Relaxed structures from a DFT study of interstitial K in GeTe (R3m)

They can include metastable forms and reference structures, such as a clean host or a free molecule. Learned potentials proposed many of the starting structures, and made any amorphous part.

A periodic cell (Ge25KTe25, charge -1), relaxed in r2SCAN+rVV10 with forces of up to 0.15 eV/Å left:
51
Lattice="0 0 -10.8076 10.4285 6.0209 -3.6025 0 -12.0418 -3.6025" pbc="T T T"
Ge 8.432 -4.87 -14.477
Ge 6.376 -1.196 -14.436
Ge 2.217 -8.528 -14.327
Te 8.533 -2.412 -12.956
Te 6.393 -6.093 -12.919
Te 4.223 -2.416 -12.892
Te 6.386 1.281 -12.916
Te 8.472 4.888 -12.874
Te 2.165 -6.048 -12.835
Te 0.266 -9.668 -12.736
Ge 8.598 0.019 -11.159
Ge 6.416 -3.623 -11.133
Ge 4.319 0.071 -11.091
Ge 2.267 -3.623 -11.048
Ge 4.279 -7.287 -10.905
Ge 0.202 -7.219 -10.869
Ge 6.37 3.558 -10.851
Te 6.471 -1.162 -9.821
Te 8.46 -4.878 -9.496
Te 4.412 -4.732 -9.455
Te 2.273 -1.106 -9.511
Te 2.257 -8.395 -9.288
Te 0.211 -4.737 -9.334
Te 8.437 2.306 -9.334
Te 4.364 2.397 -9.298
Ge 3.206 -2.917 -7.663
K 8.46 -2.356 -7.488
Ge 0.107 -9.684 -7.363
Ge 2.184 -5.971 -7.269
Ge 10.427 -5.992 -7.28
Ge 6.311 -6.085 -7.23
Ge 0.085 -2.569 -7.156
Ge 2.131 1.14 -7.248
Ge 8.364 4.709 -7.249
Ge 5.293 -1.639 -7.132
Ge 6.337 0.825 -7.016
Te 0.17 -7.213 -5.898
Te 2.143 -10.763 -5.688
Te 4.295 -7.168 -5.661
Te 0.115 -0.045 -5.73
Te 6.346 3.621 -5.64
Te 6.249 -3.64 -5.489
Te 8.405 0.078 -5.35
Te 1.964 -3.737 -5.268
Te 4.138 0.065 -5.32
Ge 4.283 -4.828 -3.674
Ge 8.478 2.409 -3.718
Ge 2.118 -1.195 -3.602
Ge 4.267 2.46 -3.568
Ge 0.035 -4.857 -3.542
Te 0.052 -2.425 -2.006
